Computed values

We ran r2SCAN+U+rVV10 on the (10-11) facet of Tl3V5O14 (No. 157) and found that its surface energy is 0.50 J/m2.

We ran r2SCAN on Co3NiSi8 (No. 123) and found that its energy of formation is -0.23 eV/atom.

We ran r2SCAN+rVV10 on Mg2GeO4 (Pnma) and found that its net moment is 0.00 μB/atom.

We ran r2SCAN on V6O13 (C2/m) and found that its volume is 11.4 Å³/atom. Experiment gives it a volume of 11.49 Å³/atom (diffraction).